DFT results

LiSi3N4 (space group Cmc2_1, no. 36); DFT (r2SCAN); energy of formation: -1.21 eV/atom
Zr2Y2O2N2I3F (space group C2/m, no. 12); r2SCAN+rVV10; energy of formation: -2.64 eV/atom
full-Heusler MnCo2Sb; DFT (r2SCAN); energy of formation: -0.17 eV/atom
Co3NiS4 (space group R3m, no. 160); r2SCAN+rVV10; energy of formation: -0.42 eV/atom
Sr2Cu3O5 (space group Immm); r2SCAN+U; energy of formation: -1.72 eV/atom
RuBaF6 (space group R-3, no. 148); DFT (r2SCAN); energy of formation: -2.92 eV/atom
Ag5S3 (space group P2_1/c, no. 14); r2SCAN+rVV10; energy of formation: -0.08 eV/atom
SrSb2 (space group P2_1/m, no. 11); r2SCANh; energy of formation: -0.83 eV/atom
iron platinum (FePt) (space group Imma, no. 74); DFT (r2SCAN); energy of formation: -0.33 eV/atom; vs expt.: FePt (P4/mmm): formation enthalpy -46 kJ/mol (high-temperature direct synthesis calorimetry)
Fe4O7 (space group C2/c, no. 15); r2SCAN+U; energy of formation: -1.41 eV/atom
HfTc4C5 (space group P63/mmc); DFT (r2SCAN); energy of formation: -0.02 eV/atom
Nb3N2 (space group P6_3/mcm, no. 193); DFT (r2SCAN); energy of formation: -0.94 eV/atom
SnOS (space group Pca21); r2SCAN+rVV10; energy of formation: -0.87 eV/atom
Mo3B (space group P4_2/n, no. 86); DFT (r2SCAN); energy of formation: -0.17 eV/atom
Mo2SrO4 (space group P4_2/mmc, no. 131); DFT (r2SCAN); energy of formation: -2.18 eV/atom
zinc blende beryllium oxide; DFT (r2SCAN); energy of formation: -2.97 eV/atom; vs expt.: BeO (P63mc): formation enthalpy -610 kJ/mol (298 K)
AgCuC (space group P2/m, no. 10); DFT (r2SCAN); energy of formation: 0.10 eV/atom
Cr5B (space group Cmcm, no. 63); DFT (r2SCAN); energy of formation: 0.01 eV/atom
Ti2AlN3 (space group P3m1, no. 156); DFT (r2SCAN); energy of formation: -1.72 eV/atom
ScFeZn2O5 (space group Pnnm, no. 58); r2SCAN+U; energy of formation: -2.30 eV/atom
CrMn6O7 (space group P-4m2, no. 115); r2SCAN+U; energy of formation: -1.94 eV/atom
ZrPrCl7 (space group P-1, no. 2); r2SCAN+rVV10; energy of formation: -2.40 eV/atom
Ba5Pb2Te4 (space group R-3m); optB86b-vdW; energy of formation: -1.48 eV/atom
TiCaSi2Se6 (space group R3, no. 146); DFT (r2SCAN); energy of formation: -1.04 eV/atom
Mn2BaSb2 (space group I4/mmm, no. 139); DFT (r2SCAN); energy of formation: -0.75 eV/atom
Ir2SiO6 (space group P4_222, no. 93); DFT (r2SCAN); energy of formation: -1.34 eV/atom
ZrNi2ZnO5 (space group Pmma, no. 51); r2SCAN+U; energy of formation: -2.14 eV/atom
ScW4B (space group Cmcm); DFT (r2SCAN); energy of formation: -0.17 eV/atom
DyZr3N2 (space group P63/mmc); DFT (r2SCAN); energy of formation: -1.25 eV/atom
FeTlTe2 (space group C2/c, no. 15); r2SCAN+rVV10; energy of formation: -0.14 eV/atom
NbLaSe4 (space group P-1, no. 2); r2SCAN+rVV10; energy of formation: -1.39 eV/atom
Ni6CoMn8O23F (space group P1); DFT (r2SCAN); energy of formation: -1.76 eV/atom